Calculations on In3GaPAs3 (space group P3m1) with r2SCAN+D4 yield a calculated smallest direct gap of 0.196 eV.
Calculations on Hg₄CdZnSe₂Te₄ (space group C2) with DFT-HSE06 yield a calculated smallest direct gap of 1.951 eV and a hole mass (harmonic mean over directions) of 1.461 m_e.
Calculations on C₇H₅Br₂NO₂ (space group P-1) with r2SCAN+D3(BJ) (remark: doubtful) yield a mean electron effective mass of 5.61 m_e.
Calculations on Pd3TiTeSe7 (space group Cm) with rev-vdW-DF2 yield a density of states within about 0.4 eV of the Fermi level of 0.411 states/eV per atom.
Calculations on Ga₂InBSb₄ (space group R3m) with HISS yield a calculated band gap of 0.00 eV.
Calculations on Mn3Ge (space group Pm-3m) with TM yield a density of states within about 0.2 eV of the Fermi level of 1.027 states/eV per atom, a mean Fermi velocity of 2.088 10⁵ m/s, a spin polarisation near the Fermi level of 47.73 % and a largest spin moment on one atom of 1.782 μB. When Mn3Ge (hexagonal, breathing kagome, P63/mmc) is measured, the ordered moment is 2.2 μB (for Mn, 10 K, polarized neutron diffraction).
With DFT-r2SCAN, we obtain for GaMn₆ZrGe₅ (space group P-6m2) (remark: doubtful: it includes the strain energy of another functional's geometry) a formation energy of -0.28 eV/atom.
With vdW-DF2, we obtain for NbZrHf₂S₈ (space group P3m1) (under uniaxial strain of +1.6% in the [1-100] direction) a density of states within about 0.4 eV of the Fermi level of 0.239 states/eV per atom.
Calculations on Zn₂Cd₃MgSe₆ (space group Cm) (-1% (001) biaxial strain) with DFT-r2SCAN yield a hole mass (harmonic mean over directions) of 0.366 m_e, an energy relative to the unstrained cell of 1.302 meV/atom and a mean in-plane stress, positive in tension of -0.712 GPa.
Calculations on Al6BAs7 (space group R3m) (+1.5% biaxial strain in the (0001) plane) with PET-OMat-S (machine-learned potential) yield an energy relative to the unstrained cell of 4.687 meV/atom and a mean in-plane stress, positive in tension of 2.197 GPa.
With DFT-PBEsol, we obtain for PdSc₂Sb₃ (space group P-4m2) (+0.75% (001) biaxial strain) a volume of 22.1 Å³/atom.
With DFT-r2SCAN, we obtain for Sn₂GePb₅ (space group Imm2) a volume of 37.8 Å³/atom.
Calculations on InAgMgSe₂S (space group P1) (50% unlike-species pairs, P1 ordering) with DFT-HSE06 yield a volume of 26.4 Å³/atom.
Calculations on Ag2TeCl6 (space group R-3) (R3 order with 67% unlike pairs) with HSE12s yield a calculated band gap of 3.48 eV.
With optPBE-vdW, we obtain for YCl₃ (yttrium(III) chloride) (space group Pmmn) an onset of strong absorption (10 per μm) of 4.334 eV, a reflectance at 589 nm of 10.62 %, a refractive index at 589 nm of 1.967, an extinction coefficient at 589 nm of 0.000, a refractive index at 193 nm of 2.578 and an extinction coefficient at 193 nm of 0.723.
Calculations on GaNi₂BiO₆ (space group R3) (under biaxial strain of -3.6% in the (11-20) plane, other dimensions fixed) with MACE-MPA-0 (machine-learned potential) yield an energy relative to the unstrained cell of 39.06 meV/atom and a mean in-plane stress, positive in tension of -16.79 GPa.
With DFT-r2SCAN, we obtain for MoWB4 (space group R-3m) (R-3m order with 0% unlike pairs) a density of states within about 0.4 eV of the Fermi level of 0.275 states/eV per atom and an energy relative to the R-3m order with 14% unlike pairs of 1.203 meV/atom.
With PBEsol+DMFT, we obtain for AlMn₂ (space group P-62m) a largest lasting moment of a d shell in the paramagnet of 1.763 μB, a largest instantaneous moment of a d shell of 2.594 μB and a mass enhancement of the quasiparticles of 3.797.
With optB88-vdW, we obtain for Ca₃GeO (space group Imma) (uniaxial ε_[100] = +2%, ε⊥ = 0) (remark: doubtful: the gap is so narrow that the bands may be crossed or inverted) a calculated smallest direct gap of 0.066 eV. When unstrained Ca3GeO (Imma) is measured, the band gap is 0.8 eV (powder, diffuse reflectance).
With PBE+U, we obtain for Mn₂Co₂SrO₈ (space group R-3) a largest spin moment on one atom of 2.650 μB.
With PET-OMAD-S (machine-learned potential), we obtain for In₆N₄PAs (space group P3m1) (+2% (0001) biaxial strain) a volume of 19.3 Å³/atom.
With DFT-r2SCAN, we obtain for TiHf₃P₄ (space group P-3m1) a density of states within about 0.4 eV of the Fermi level of 0.307 states/eV per atom and an energy relative to the P3m1 order of 2.678 meV/atom.
With DFT-HSE06, we obtain for alpha-titanium (+6.75% shear, axes [0001] and [11-20]) a mean Fermi velocity of 4.514 10⁵ m/s.
With SevenNet-0 (machine-learned potential), we obtain for FeAcO₆I (space group P312) an elastic constant C44 of 43.57 GPa, a Poisson's ratio (Hill average) of 0.336, a longitudinal speed of sound in a polycrystal of 5.061 km/s, a transverse speed of sound in a polycrystal of 2.518 km/s and an elastic Debye temperature of 338.6 K.
Calculations on ZnPd₂MgSr (space group I-4m2) with PET-MAD-S 1.6 (machine-learned potential) yield a bulk modulus of 65 GPa.
With PET-OMat-S (machine-learned potential), we obtain for Ge8Si7C (space group R3m) a shear modulus (Hill average) of 52.05 GPa, a Young's modulus (Hill average) of 126.8 GPa, an elastic constant C11 of 146.6 GPa, an elastic constant C12 of 41.83 GPa, an elastic constant C13 of 32.28 GPa and an elastic constant C33 of 169.2 GPa.
Calculations on Zn₃Mg₂S₄Se (space group Imm2) with DFT-HSE06 yield a formation energy of -1.15 eV/atom.
With DFT-r2SCAN, we obtain for Co₆Pt₂Fe (space group C2/m) a density of 12.18 g/cm³, a mean distance to the nearest neighbour of 2.457 Å, a lattice constant a of 8.210 Å, a lattice constant b of 3.615 Å, a lattice constant c of 7.771 Å and a β of the conventional cell of 109.0 °.
Calculations on MgZr2ScRu2 (space group P4/mmm) with v2-sregTM yield a density of states within about 0.4 eV of the Fermi level of 0.595 states/eV per atom.
Calculations on Al₄IrRh₃ (space group P4/mmm) (+1% (110) biaxial strain) with DFT-r2SCAN yield a density of states within about 0.2 eV of the Fermi level of 0.279 states/eV per atom, an energy relative to the unstrained cell of 3.314 meV/atom and a mean in-plane stress, positive in tension of 3.978 GPa.
With DFT-r2SCAN, we obtain for Co₄Y₃As₄ (space group Immm) a volume of 16.7 Å³/atom.
Calculations on Zn₂Rh₄TiGe (space group P4/mmm) (33% unlike-species pairs, P4/mmm ordering) with DFT-r2SCAN yield a volume of 13.6 Å³/atom.